Computed values

[r2SCAN+rVV10] monoclinic HfNb2Se5Te in Cm (remark: without LO-TO splitting): top zone-centre optical mode = 277 cm^-1
[DFT-HSE06] orthorhombic In3GaP2As2 in Amm2, strained +3.38% in shear between [100] and [010] (remark: doubtful: the differences between the cells may be largely numerical noise or rounding; without LO-TO splitting): top zone-centre optical mode = 332 cm^-1
[MACE-MPA-0 (machine-learned potential)] tetragonal Ba3BeN2O in P4/mmm (remark: without LO-TO splitting): top zone-centre optical mode = 1208 cm^-1
[DFT-PBEsol] tetragonal Cd2HgZnSe4 in P-4m2 (remark: without LO-TO splitting): top zone-centre optical mode = 203 cm^-1
[DFT-PBEsol] orthorhombic InGa3PBi3 in Amm2 (remark: without LO-TO splitting): top zone-centre optical mode = 273 cm^-1
[PET-OMat-S (machine-learned potential)] trigonal CaLaPd2As2 in P-3m1 (remark: without LO-TO splitting): top zone-centre optical mode = 209 cm^-1
[DFT-PBEsol] monoclinic Cs2ScAlTe4 in C2 (remark: without LO-TO splitting): top zone-centre optical mode = 335 cm^-1
[DFT-PBEsol] monoclinic GeSn3O8 in C2/m (remark: without LO-TO splitting): top zone-centre optical mode = 751 cm^-1
[DFT-r2SCAN] tetragonal SrNi2Si2N in I4/mmm, uniaxial strain ε = +3% along [100] (remark: without LO-TO splitting): top zone-centre optical mode = 946 cm^-1
[PET-MAD-S 1.6 (machine-learned potential)] FrSr2F5 in I4/mmm (remark: without LO-TO splitting): top zone-centre optical mode = 347 cm^-1
[PET-OMat-S (machine-learned potential)] SrCaMgSe3 in C2/c (remark: without LO-TO splitting): top zone-centre optical mode = 239 cm^-1
[DFT-PBEsol] tetragonal HfIrGa5 in P4/mmm (remark: without LO-TO splitting): top zone-centre optical mode = 250 cm^-1
[DFT-HSE06] Zr2GaC MAX phase (remark: without LO-TO splitting): top zone-centre optical mode = 587 cm^-1
[DFT-HSE06] SnCd2Zn3Te6 in P3m1 (remark: without LO-TO splitting): top zone-centre optical mode = 180 cm^-1
[DFT-r2SCAN] cubic MoGe in Pm-3m (remark: without LO-TO splitting): top zone-centre optical mode = 196 cm^-1
[DFT-HSE06] Mn2FeAl in F-43m (remark: without LO-TO splitting): top zone-centre optical mode = 277 cm^-1
[PET-OMAD-S (machine-learned potential)] tetragonal Au3Al2 in I4/mmm (remark: without LO-TO splitting): top zone-centre optical mode = 273 cm^-1
[DFT-r2SCAN] BaNi2P2 in I4/mmm, +1.2% biaxial strain in the (001) plane (remark: without LO-TO splitting): top zone-centre optical mode = 330 cm^-1
[DFT-HSE06] ZrTiGe2O8 in Immm, at 5 GPa (remark: without LO-TO splitting): top zone-centre optical mode = 868 cm^-1
[DFT-r2SCAN] fergusonite LaNbO4 in C2/c (remark: without LO-TO splitting): top zone-centre optical mode = 803 cm^-1 [measured: highest zone-centre phonon = 803.4 cm⁻¹ (monoclinic fergusonite, powder, 300 K, Raman spectroscopy)]
[DFT-PBEsol] Ba2AuAs in Fm-3m (remark: without LO-TO splitting): top zone-centre optical mode = 106 cm^-1
[DFT-PBEsol] pyrite-type PbO2 (remark: without LO-TO splitting): top zone-centre optical mode = 535 cm^-1 [measured: PbO2 (P42/mnm): highest zone-centre phonon = 653 cm⁻¹ (Raman)]
[DFT-PBEsol] cubic Co3Al in Fm-3m (remark: without LO-TO splitting): top zone-centre optical mode = 361 cm^-1
[DFT-PBEsol] KNa2POS3 in Cm, +4.5% biaxial strain in the (001) plane, other dimensions held (remark: without LO-TO splitting): top zone-centre optical mode = 994 cm^-1